## MnFe2Co (space group Cmmm, No. 65), +4.5% biaxial strain in the (100) plane, other dimensions held
PBEsol results
remark: doubtful
strain energy Es: 59.67 meV/atom

## W4SeTe7 (space group P3m1, No. 156), -2% uniaxial strain along [1-100]
rev-vdW-DF2 results
average volume per atom: 25 Å³ per atom

## BaSrNbTiO6 (space group P4mm, No. 99)
PBEsol results
average volume per atom: 13 Å³ per atom

## CdV3PbO9 (space group Cc)
r2SCAN results
total magnetic moment per atom: 0.1 μ_B/atom

## sodium tantalate (space group P4/mbm, No. 127), at 8 GPa
r²SCAN+rVV10 results
calculated band gap Eg: 2.9 eV
experimental value: NaTaO3 (perovskite): band gap = 4.0 eV (undoped photocatalyst)

## Ba3ZrHf2O9 (space group P4/mmm, No. 123)
r2SCAN results
calculated Eg^dir: 4.077 eV

## Mg4Zn3O7 (space group R-3m, No. 166), R-3m order with 29% unlike pairs
PBE results
volumetric mass density: 4.881 g/cm3
average nearest-neighbor distance: 2.133 angstrom
lattice parameter a: 3.033 angstrom
unit-cell parameter c: 51.91 angstrom

## Au3CuSn4 (space group P2/m, No. 10), +3% uniaxial strain along [001]
rSCAN results
density of electronic states g(E) within roughly 0.2 eV on either side of the Fermi level: 0.330 states/eV per atom

## TaW7 (space group P2/m, No. 10), -1.5% uniaxial strain along [001]
PBEsol results
lattice parameter a: 2.756 angstrom
cell length b: 8.988 angstrom
unit-cell parameter c: 5.169 angstrom
volumetric mass density: 19.33 g/cm3
average nearest-neighbor distance: 2.709 angstrom
minimum first-shell distance around Ta: 2.711 angstrom

## Pb2ZnS2Se (space group P-3m1, No. 164)
PBEsol results
remark: doubtful
density of electronic states g(E) within roughly 0.2 eV on either side of the Fermi level: 0.028 states/eV per atom

## AlInN2 (space group Cm, No. 8), +1.5% biaxial strain in the (001) plane, other dimensions held
r2SCAN results
average nearest-neighbor distance: 1.976 angstrom
minimum first-shell distance around In: 2.118 angstrom
maximum first-shell In–neighbour separation r_max: 2.204 angstrom

## ScGaO3 (space group P63/mmc, No. 194), -1.2% biaxial strain in the (11-20) plane
PBEsol results
strain energy Es: 2.856 meV/atom
mean in-plane stress (negative in compression): -3.445 GPa

## AlScO3 (space group P3m1, No. 156)
PBE results
remark: doubtful
hole eff. mass (directional harmonic avg.): 6.752 m0

## β-sodium disulfide (space group P63/mmc, No. 194), -0.5% biaxial strain in the (0001) plane
PET-OMat-S (machine-learned potential) results
strain energy Es: 0.248 meV/atom
mean in-plane stress (negative in compression): -0.354 GPa

## orthorhombic SiSe2 (space group Ibam), +0.75% biaxial strain in the (001) plane
CHGNet 0.3.0+D3(BJ) (machine-learned potential) results
strain energy Es: 0.255 meV/atom
mean in-plane stress (negative in compression): 0.208 GPa

## 4H-germanium
r2SCAN results
remark: without LO-TO splitting
maximum zone-center phonon frequency (no LO-TO splitting): 301 cm^-1
experimental value: Ge (diamond, Fd-3m): highest zone-centre phonon = 300.7 cm⁻¹ (single crystal, 298 K, Raman scattering)

## Ti3Co2Ni2Si5 (space group Pmm2, No. 25)
AM05 results
density of electronic states g(E) within roughly 0.4 eV on either side of the Fermi level: 0.400 states/eV per atom

## TlRbH2 (space group P4/mmm, No. 123)
r2SCAN results
CBM effective mass: 0.23 m0

## Sn3GeSe4 (space group I4/mmm, No. 139)
LDA results
E_form: -0.3 eV/atom

## InAlO3 (space group R32, No. 155)
PBEsol results
bulk modulus B0: 194 GPa

## Cs2PtC2 (space group P-3m1, No. 164), -2.25% biaxial strain in the (10-10) plane, other dimensions held
GLLB-SC results
calculated Eg^dir: 2.376 eV

## NiAs-type MgTe (space group P63/mmc), +2% biaxial strain in the (10-10) plane, other dimensions held
PBEsol results
CBM effective mass: 0.28 m0

## CuAl2-type chromium diantimonide (space group I4/mcm, No. 140), spins alternating (100) planes
rSCAN results
total magnetic moment per atom: 0.0 μ_B/atom
experimental value: CrSb2 (I4/mcm): saturation moment per atom = 0.4 μB (saturation moment)

## CdCrO2 (space group P4/mmm, No. 123)
rev-vdW-DF2 results
remark: not the ground state
volumetric mass density: 6.719 g/cm3
average nearest-neighbor distance: 2.088 angstrom
lattice parameter a: 3.889 angstrom
unit-cell parameter c: 3.210 angstrom
mean distance d_avg of the 4 nearest atoms from the Cr site: 1.944 angstrom

## YLuSe2F2 (space group R-3m, No. 166), -0.8% biaxial strain in the (0001) plane
r²SCAN+D3(BJ) results
average volume per atom: 20 Å³ per atom

## Pb2Ge5Si5 (space group P3m1, No. 156), -1.6% biaxial strain in the (0001) plane
PBE results
density of electronic states g(E) within roughly 0.4 eV on either side of the Fermi level: 0.128 states/eV per atom

## Bi4PO4Cl (space group C2/m), -1% biaxial strain in the (001) plane
PBE results
maximum first-shell Bi–neighbour separation r_max: 2.445 angstrom
strain perpendicular to the (001) plane: 0.652 %

## MgCd5S6 (space group P31m, No. 157)
HSE06 results
calculated Eg^dir: 2.363 eV

## cubic BaTiO3 (space group Pm-3m), -0.8% uniaxial strain along [110]
r2SCAN results
strain energy Es: 0.771 meV/atom
stress along the uniaxial loading direction (positive for tension): -2.448 GPa

## Si2GeO6 (space group C222, No. 21)
GLLB-SC results
CBM effective mass: 0.60 m0

## matlockite (PbFCl) (space group P4/nmm, No. 129)
SCAN results
calculated Eg^dir: 3.748 eV
experimental value: band gap = 5.2 eV (single crystal, reflection spectroscopy)

## sodium hexafluoroantimonate (space group Fm-3m, No. 225)
PBEsol results
remark: doubtful
hole eff. mass (directional harmonic avg.): 5.285 m0